[PET-OMAD-S (machine-learned potential)] Pb3SnSeTe3 (P4/mmm), +0.5% uniaxial strain along [110]: energy relative to the unstrained cell = 0.274 meV/atom, uniaxial stress, positive in tension = 0.548 GPa
[GGA-PBE] monoclinic ordered Ge0.5Si2.5N4 (Pm), -0.8% axial strain in the [100] direction: computed smallest direct gap = 4.084 eV
[MACE-MPA-0+D3(BJ) (machine-learned potential)] macedonite (lead titanium oxide): volume = 13 Å³ per atom [experiment: volume 12.66 Å³/atom (90 K, diffraction)]
[GFN1-xTB (tight binding)] GeSi2N4 (P21/m), +2% biaxial strain in the (001) plane: energy relative to the unstrained cell = 8.670 meV/atom, mean in-plane stress, positive in tension = 5.795 GPa
[rSCAN] tetragonal Bi2DyO4I (P4/mmm): largest spin moment on one atom = 4.850 μB
[GGA-PBE] tetragonal Cu2SrO2 (I41/amd), biaxial ε∥ = +1.6%, (001) plane: strain normal to the (001) plane = -1.120 %
[GGA-PBEsol] InAl3P2As2 (R3m), at 1 GPa: change in volume = -1.304 %
[GGA-PBEsol] orthorhombic TiZrSrBaO6 (Pmm2) (remark: without LO-TO splitting): top optical phonon = 777 cm⁻¹
[PET-OMat-S (machine-learned potential)] monoclinic Al4In4N5P3 (Pm): volume = 17 Å³ per atom
[PBE+U] GdAuAs2 (Cmce): energy of formation = -0.7 eV per atom
[GGA-PBEsol] zinc-blende gallium(III) nitride (F-43m): energy relative to the wurtzite structure = 7.35 meV/atom, shear modulus (Hill average) = 103.7 GPa, Young's modulus (Hill average) = 262.1 GPa, Poisson's ratio (Hill average) = 0.264, Vickers hardness (empirical estimate) = 15.66 GPa, longitudinal speed of sound in a polycrystal = 7.328 km/s [experiment: Knoop hardness 1830 kgf/mm² (zincblende); GaN (F-43m): Young's modulus 293 GPa (film, Berkovich nanoindentation); GaN (P63mc): Poisson's ratio 0.18 (single crystal, 298 K), longitudinal speed of sound 7.8 km/s (from the single-crystal elastic constants); GaN (hexagonal, P63mc): shear modulus 121 GPa (Voigt average of measured single-crystal stiffnesses)]
[LDA] monoclinic Ga8AgNa (C2/m) (remark: doubtful): density of states within about 0.2 eV of the Fermi level = 0.265 states/eV per atom